Simulation summary

| formula | space group | system | theory | remark | result | lab value |
|---|---|---|---|---|---|---|
| lakargiite (CaZrO$_{3}$) | - | (100) surface plane, slab thickness = 5.8 Å | GGA-PBE | - | EA 2.09 eV | - |
| tetrarooseveltite (BiAsO$_{4}$) | - | (001) surface plane, slab thickness = 5.8 Å | HSE | - | calculated E$_{g}$ (direct) 4.305 eV | - |
| ordered Sc$_{0.75}$Al$_{0.25}$N | C2/m, no. 12 | - | GGA-PBE | doubtful: the gap is so narrow that the bands may be inverted | average electron effective mass 0.25 m₀ | - |
| Na3As-type Na$_{3}$P | - | Te$_\text{P}$, sublattice concentration 1/6 | GGA-PBE | doubtful: it includes the strain energy of another functional's geometry | substitution energy -0.73 eV | - |
| AlGaP2 | P-4m2 | - | GFN1-xTB (tight binding) | - | frequency of the highest optical mode at Γ in the computed cell 368.6 1/cm; mixing energy relative to AlP and GaP in the F$\bar{4}$3m structure -46.38 meV atom⁻¹ | - |
| Nb$_{2}$N$_{3}$(10$\bar{1}$0) surface | P$\bar{3}$m1, no. 164 | slab thickness = 7.8 Å | DFT-LDA | - | calculated bandgap energy 0.00 eV | - |
| Ga$_{2}$BP$_{3}$ | Cc, no. 9 | - | DFT-LDA | - | lattice parameter a 6.213 Å; lattice constant b 10.84 Å; cell parameter along the c axis 6.155 Å | - |
| AgCrS2 | R3m | under -2% of biaxial strain in the (0001) plane | PBE+U | - | max. atomic spin moment m$_{s}$ 3.177 μB | AgCrS2 (R3m): ordered moment = 2.66 μB (for Cr, at 1.5 K, by neutron diffraction, on a powder) |
| MnZnSe2 | P3m1 | (11-20) surface, 8.1 Å film | GGA-PBE | doubtful: it includes the strain energy of another functional's geometry | γ$_{surf}$ 0.29 J/m² | - |
| WMo$_{2}$Si$_{6}$(001) surface | Immm, no. 71 | slab thickness = 19.2 Å | DFT-LDA | - | electronic DOS in a window of about ±0.2 eV centered on the Fermi energy 0.329 states/eV per atom | - |
| frohbergite (FeTe$_{2}$) | - | (001) surface plane, slab thickness = 3.8 Å | SevenNet-0 (machine-learned potential) | - | γ$_{surf}$ 0.48 J/m² | - |
| GaBSbP | I2$_{1}$2$_{1}$2$_{1}$, no. 24 | - | PET-OMat-S (machine-learned potential) | - | ΔE$_{f}$ 0.06 eV/atom | - |
| alpha-PtO$_{2}$ | P$\bar{3}$m1, no. 164 | 2D form, number of layers: 5 | PBE+D3(BJ) | - | ionization potential (IP) 6.93 eV | - |
| CsCl-type RuSi | Pm$\bar{3}$m, no. 221 | V$_\text{Ru}^{0}$, silicon-rich, 32 atoms/cell | GGA-PBEsol | - | energy of formation 0.86 eV | - |
| Ni$_{2}$Cu$_{2}$N | P4/mmm, no. 123 | Al$_\text{Cu}$, x_Al = 25% | r²SCAN | - | electronic DOS in a window of about ±0.4 eV centered on the Fermi energy 0.421 states/eV per atom | - |
| InBAl$_{2}$SbP$_{3}$ | Pmm2, no. 25 | - | GGA-PBEsol | - | lattice parameter a 3.868 Å; lattice constant b 7.742 Å; cell parameter along the c axis 5.587 Å; ρ 3.914 g/cm^3; mean distance to the closest neighbouring atom 2.225 Å; nearest-neighbor distance averaged over Sb atoms 2.324 Å | - |